DFT results

Crystal & Space group & Case & Theory & Energy of formation [eV per atom] & lab value \\
\hline
CuS (copper(II) sulfide) & F-43m, no. 216 & without spin polarization & r2SCAN+rVV10 & -0.28 & CuS (P63/mmc): formation enthalpy -53.1 kJ/mol (298 K) \\
OsGe2 (osmium digermanide) & P4/mmm, no. 123 & - & DFT (PBEsol) & 0.05 & - \\
TiNi8Ga3 & P2/m & - & r2SCAN meta-GGA & -0.39 & - \\
KZnGa3P4 & P3m1, no. 156 & - & DFT (PBEsol) & -0.39 & - \\
C40 titanium disilicide & P6222, no. 180 & - & r2SCAN meta-GGA & -0.51 & TiSi2 (Fddd): formation enthalpy -171 kJ/mol, or -0.591 eV/atom (solute-solvent drop calorimetry) \\
HfIrSn & P-62m, no. 189 & - & r2SCAN meta-GGA & -0.75 & - \\
KZnH3 & Pnma, no. 62 & - & r2SCAN meta-GGA & -0.23 & - \\
CsUO3 & Pm-3m, no. 221 & - & r2SCAN meta-GGA & -3.11 & - \\
Ti4Ru3 & I4/mmm & - & r2SCAN meta-GGA & -0.73 & - \\
Na2LiP7 & P-1 & - & r2SCAN meta-GGA & -0.39 & - \\
Na3Ca5Bi6 & R3 & - & DFT (PBEsol) & -0.65 & - \\
Li6Cd5SnSb4 & P1, no. 1 & - & r2SCAN+rVV10 & -0.42 & - \\
CaLa2Th(BO3)4 & P-1 & - & r2SCAN meta-GGA & -3.30 & - \\
BaThP2 & R-3m, no. 166 & - & r2SCAN meta-GGA & -1.59 & - \\
Ba4SrFeTa2O12 & Cm, no. 8 & - & r2SCAN+U & -3.04 & - \\
NiS2O6F2 & P-3, no. 147 & - & r2SCAN+U+rVV10 & -1.63 & - \\
KSnSb & P63mc, no. 186 & - & r2SCAN meta-GGA & -0.44 & - \\
KInGaAlS4 & C2/c, no. 15 & - & HSEsol & -1.04 & - \\
Si2(CN2)N2 & Cmc21, no. 36 & - & r2SCAN+rVV10 & -0.80 & - \\
Y2Au6Cd & I4/mmm & - & r2SCAN meta-GGA & -0.65 & - \\
Mo2Re2N & R-3m, no. 166 & - & r2SCAN+rVV10 & -0.20 & - \\
Pd2TeS & P-4m2 & - & r2SCAN meta-GGA & -0.30 & - \\
Al6(C3H8N6)F20·2H2O & P1, no. 1 & - & r2SCAN+rVV10 & -2.27 & - \\
OsTc3N2 & P3m1, no. 156 & - & r2SCAN meta-GGA & 0.03 & - \\
Tl6TeO12 & R-3 & - & r2SCAN meta-GGA & -0.89 & - \\
InGa4N5 & P21, no. 4 & - & HSE06 hybrid DFT & -0.42 & - \\
Cs2SnBr2F2 & Pnma, no. 62 & - & r2SCAN+rVV10 & -2.21 & - \\
Li3Ti4NbO12 & R3, no. 146 & - & r2SCAN meta-GGA & -3.04 & - \\
Cu2Hg3Ga2S2Cl6 & P-1, no. 2 & - & HSEsol & -0.76 & - \\
La8LuSc5Al2O24 & P-1, no. 2 & - & r2SCAN meta-GGA & -3.75 & - \\
RbAsP2O7 & C2, no. 5 & - & r2SCAN meta-GGA & -2.09 & - \\
Ge3Te2Se6 & Cccm, no. 66 & - & r2SCAN+rVV10 & -0.18 & - \\